{"formula": "ε-gallium selenide", "case": "nanosheet, 1 layer", "expt.": "GaSe (phase not stated): electron affinity = 3.35 eV", "xc": "DFT (LDA)", "E_vac − E_CBM [eV]": 3.90}
{"formula": "AlBN₂ (11-20)", "sg": "P3m1", "case": "12.8 Å film", "xc": "HSE06@PBE", "computed lowest direct band-gap energy E_dir [eV]": 3.089}
{"formula": "MoW₂Ge₂Si₄", "sg": "Imm2", "xc": "DFT-r2SCAN", "remark": "doubtful: it includes the strain energy of another functional's geometry", "E_f [eV atom⁻¹]": -0.20}
{"formula": "Mg3CdO4", "sg": "P3m1", "xc": "SevenNet-0 (machine-learned potential)", "Hill-averaged shear modulus GH [GPa]": 34.22, "VRH Young's modulus [GPa]": 92.39, "ω_max(Γ) of the simulation cell [1/cm]": 575.9, "VRH Poisson's ratio": 0.350, "vL (polycrystal) [km/s]": 6.191, "transverse elastic wave velocity in the polycrystal [km/s]": 2.974}
{"formula": "SnGeSe₄", "sg": "I-4", "xc": "DFT-PBEsol", "mass density [g/cm3]": 4.931, "avg. NN distance rNN [Å]": 2.403, "lattice parameter a [Å]": 5.811, "c-axis length [Å]": 10.12, "average nearest-neighbor distance around Se (CN = 2) [Å]": 2.465}
{"formula": "InS", "case": "sheet", "xc": "PBE+D3(BJ)", "ionization energy [eV]": 6.40}
{"formula": "Ba2TiNbO6", "sg": "P4/mmm", "case": "La substituting for Ba, 1 in 6", "xc": "DFT-PBE", "lattice parameter a [Å]": 4.074, "c-axis length [Å]": 8.136, "average of the 12 shortest interatomic distances from the doping site [Å]": 2.832, "ΔV_atom/V_atom [%]": -0.636}
{"formula": "WTa₃Ge₄Si₄", "sg": "Cm", "xc": "LAK", "remark": "doubtful: it includes the strain energy of another functional's geometry", "E_f [eV atom⁻¹]": -0.11}
{"formula": "Ge₃CSi₁₆", "sg": "P1", "xc": "DFT-PBE", "E_f [eV atom⁻¹]": 0.07}
{"formula": "indium antimonide (InSb)", "case": "tin substituting for antimony (Sn_Sb), 1 in 16", "xc": "DFT-r2SCAN", "lattice parameter a [Å]": 6.555, "average of the 4 shortest interatomic distances from the doping site [Å]": 2.790, "ΔV_atom/V_atom [%]": -0.120}
{"formula": "Cu2CdSnO4", "sg": "C2/m", "xc": "MACE-MPA-0 (machine-learned potential)", "Hill-averaged shear modulus GH [GPa]": 30.09, "VRH Young's modulus [GPa]": 81.53}
{"formula": "CdSe", "sg": "Fm-3m", "xc": "DFT-PBEsol", "average vF [10⁵ m/s]": 4.372}
{"formula": "Li₂Ca (100)", "sg": "I4/mmm", "case": "13.3 Å film", "xc": "DFT-PBEsol", "electronic density of states near the Fermi level (within about 0.2 eV) [states/eV per atom]": 0.809}
{"formula": "rock-salt YSe", "sg": "Fm-3m", "case": "(001) surface, 17.1 Å film", "xc": "DFT-r2SCAN", "electronic density of states near the Fermi level (within about 0.2 eV) [states/eV per atom]": 0.442}
{"formula": "ThSi2-type barium digermanide (110)", "case": "8.4 Å film", "xc": "DFT-PBE", "remark": "doubtful: it includes the strain energy of another functional's geometry", "E_surf [J/m^2]": 0.54}
{"formula": "Sc3InGa2N6", "sg": "Cm", "case": "Si substituting for Ga (site 2 of 2), 1 in 4", "xc": "DFT-PBEsol", "lattice parameter a [Å]": 16.14, "b-axis length [Å]": 3.113, "c-axis length [Å]": 5.367, "average of the 6 shortest interatomic distances from the doping site [Å]": 2.015, "ΔV_atom/V_atom [%]": -1.926}
{"formula": "protactinium diantimonide (PaSb₂)", "case": "(100)-oriented film, about 9 Å thick", "xc": "DFT-PBEsol", "lattice parameter a [Å]": 4.283, "b-axis length [Å]": 8.604, "avg. NN distance rNN [Å]": 3.013, "thickness between the outermost atoms [Å]": 6.723}
{"formula": "L10 NiFe", "sg": "P4/mmm", "expt.": "volume = 11.49 Å³/atom (diffraction)", "xc": "PET-OMat-S (machine-learned potential)", "mean atomic volume [Å³/atom]": 11.2}
{"formula": "lonsdaleite (carbon)", "case": "(10-11) surface plane, 4.8 Å film, hydrogen-capped", "xc": "DFT-PBE", "ionization energy [eV]": 3.94}
{"formula": "Fe7Co", "sg": "Im-3m", "xc": "DFT-PBE", "electronic density of states near the Fermi level (within about 0.4 eV) [states/eV per atom]": 0.778, "spin polarization ratio near the Fermi energy [%]": 11.67, "largest on-site spin moment [μB]": 2.447}
{"formula": "Al₂GaP₃", "sg": "Cc", "xc": "HSE06@PBE", "computed bandgap energy [eV]": 2.36}
{"formula": "rock-salt lithium iodide (110)", "case": "4.3 Å film", "expt.": "LiI (Fm-3m): electron affinity = 1.4 eV", "xc": "HSE06@PBE", "E_vac − E_CBM [eV]": 1.96}
{"formula": "Ni₂Co", "case": "(0001)-oriented film, about 12 Å thick ({111} on the underlying cubic axes), with Cu for the outermost Ni", "xc": "DFT-PBEsol", "total magnetic moment per atom [μ_B/atom]": 0.74}
{"formula": "GaIn₅As₆", "sg": "Cm", "xc": "DFT-PBEsol", "E_f [eV atom⁻¹]": -0.20}